Calculated properties

When GaAl2As3 in P3m1 (+0.5% biaxial strain in the (0001) plane) is calculated with GW (G0W0@PBE), the computed band gap is 1.8 eV.
We ran AM05 on SnSi₅Ge₆ in Pmm2, #25 (-1% [100] uniaxial strain) and found that its computed band gap is 0.2 eV.
We ran DFT (PBEsol) on ordered LiBr₀.₅Cl₀.₅ in Fd3̄m, #227 and found that its computed band gap is 5.1 eV.
When AlP (zinc blende, F-43m) is measured, the band gap is 2.43 eV (298 K). We ran GW (G0W0@PBE) on wurtzite AlP and found that its computed band gap is 2.8 eV.
Experimentally, PdP2 (C2/c) has a band gap of 0.65 eV. We ran DFT (PBEsol) on PdP₂ in C2/c, #15 and found that its computed band gap is 0.2 eV.
We ran r2SCANh on GeSi₂ in P3m1, #156 and found that its computed band gap is 1.2 eV.
When AlBN₂ in Cm, #8 (biaxially strained by +1.6% in the (100) plane) is calculated with HSE06@PBE, the computed band gap is 4.0 eV.
We ran hybrid DFT (HSE06) on AlGa₂SbAs₂ in P3m1, #156 (biaxially strained by +2% in the (101̄0) plane) (remark: doubtful: the step to a band edge, which was taken from another method's bands, may not hold here) and found that its computed band gap is 0.2 eV.
We ran DFT (LDA) on InVTe₃ in P3m1, #156 (biaxially strained by +1% in the (0001) plane) and found that its computed band gap is 0.0 eV.
We ran DFT (r2SCAN) on a two-dimensional structure of GaSe and found that its computed band gap is 2.5 eV.
When PbMgSSe in P4/mmm is calculated with HSEsol (remark: doubtful: so small a gap may close between the k-points), the computed band gap is 0.0 eV.
We ran DFT (r2SCAN) on TiSnSe₄ in P3m1, #156 (1.5 GPa) (remark: doubtful: so small a gap may close between the k-points) and found that its computed band gap is 0.0 eV.
We ran HSEsol on a two-dimensional structure of HfZrSe₂Te₂ (remark: doubtful: the step to a band edge, which was taken from another method's bands, may not hold here) and found that its computed band gap is 0.2 eV.
When KLaHf₂O₆ in P4/mmm, #123 (1.5 GPa) is calculated with DFT (PBEsol), the computed band gap is 3.4 eV.
When cubic perovskite PbTiO₃ is calculated with PW91, the computed band gap is 1.6 eV.
Measurements on CdTe (F-43m) find a band gap of 1.5 eV (sphalerite, at Γ). We ran GW (G0W0@PBE) on cubic CdTe and found that its computed band gap is 1.4 eV.
We ran DFT (PBE) on V₃Sb₂Se₃ in P6̄2m, #189 (in the V₃As₂Se₃ lattice) and found that its computed band gap is 0.0 eV.
Experiment gives unstrained HfB2 (P6/mmm) a band gap of 0 eV (a metal, no gap). We ran DFT (r2SCAN) on AlB2-type HfB₂ in P6/mmm, #191 (-3% [0001] uniaxial strain) and found that its computed band gap is 0.0 eV.
We ran HSE06@PBE on SrMgOS in R3m, #160 (12 GPa) and found that its computed band gap is 3.6 eV.
Experimentally, KF (rocksalt, Fm-3m) at ambient pressure has a band gap of 10.9 eV (80 K, direct, Γ15(3/2)-Γ1 interband threshold, optical absorption). When KF in Fm-3m (at 8 GPa) is calculated with B3LYP, the computed band gap is 9.4 eV.
We ran DFT (r2SCAN) on LiBiF6 in R-3 and found that its computed band gap is 3.9 eV.
When GaYN2 in Cm is calculated with HSE06@PBE, the computed band gap is 2.3 eV.
In the lab, In0.75Ga0.25P (P63mc) shows a band gap of 1.6 eV (nanostructure, 10 K, photoluminescence assigned to band-to-band emission). When In3GaP4 in Cm (on the lattice of In3GaAs4) is calculated with DFT (PBE), the computed band gap is 0.0 eV.
When a two-dimensional structure of Hf₂TiS₃Se₃ (strained +3% along both in-plane axes) is calculated with hybrid DFT (HSE06), the computed band gap is 1.5 eV.